Simulation summary

compound, space group, case, functional, average volume per atom [A^3/atom], lab value
NaNCO, R3m, -, r2SCAN, 13.8, volume 13.93 Å³/atom (diffraction)
NaCl-type lanthanum monophosphide, -, under 2 GPa pressure, MACE-MPA-0 (machine-learned potential), 27.0, LaP (Fm-3m) at ambient pressure: volume 27.18 Å³/atom (diffraction)
CaF2 (calcium difluoride), Fm-3m, under 2 GPa pressure, PET-OMat-S (machine-learned potential), 13.7, CaF2 (Fm-3m) at ambient pressure: volume 13.58 Å³/atom (diffraction)
Pt2CuAl, I-4m2, -, r2SCAN, 14.0, -